HSE06@PBE run on Mo2SSe3, sheet, +2.25% biaxial strain in its plane finished: calculated Eg^dir = 1.918 eV
optB86b-vdW run on half-Heusler MnPdSb (F-43m) finished: mean atomic volume = 20 Å^3/atom [experimental value: volume 20.16 Å³/atom (diffraction)]
PBE+D3(BJ) run on ordered MoSe1.5Te0.5 (P3m1, no. 156), +0.75% biaxial strain in the (0001) plane finished: lattice parameter a = 3.356 Å, lattice parameter c = 12.93 Å, density = 7.327 g cm⁻³, mean NN distance = 2.566 Å, shortest Mo–X distance (X in the first shell) = 2.532 Å, d_max from Mo to its first coordination shell = 2.706 Å
DFT (PBE) run on ordered Zr0.25Ti0.75O2 (P2/m, no. 10) finished: shortest O–X distance (X in the first shell) = 1.976 Å, d_max from O to its first coordination shell = 2.137 Å
DFT (r2SCAN) run on Sc2MgS4 (Fd-3m, no. 227), started as I41/amd finished: mean atomic volume = 22 Å^3/atom [experimental value: volume 21.43 Å³/atom (diffraction)]
DFT (r2SCAN) run on TiSe2, sheet, +3% biaxial strain in its plane finished: strain energy = 14.48 meV/atom, average in-plane stress (tensile positive) = 2.233 N/m
DFT (PBEsol) run on SnSe2 (I-42d) finished: lowest optical phonon frequency at Γ (imaginary shown as negative) = 28.54 cm^-1
DFT (PBEsol) run on delta-WN finished: mean atomic volume = 10 Å^3/atom [experimental value: volume 10.23 Å³/atom (diffraction)]
r²SCAN+rVV10 run on Pb2Ni3Pt3 (P-4m2, no. 115) (remark: doubtful) finished: N(E) within ~0.2 eV of EF = 0.369 states/eV per atom
rev-vdW-DF2 run on SiSbI (P3m1, no. 156) finished: E_form = 0.0 eV per atom
DFT (PBE) run on AlGa2BAs4 (Pm, no. 6), +1.5% uniaxial strain along [100], other dimensions held finished: mh* (harmonic average over directions) = 0.109 m₀, strain energy = 1.807 meV/atom, uniaxial stress σ (positive in tension) = 1.901 GPa
rSCAN run on TaAlO4 (P-4m2, no. 115) finished: calculated Eg^dir = 3.556 eV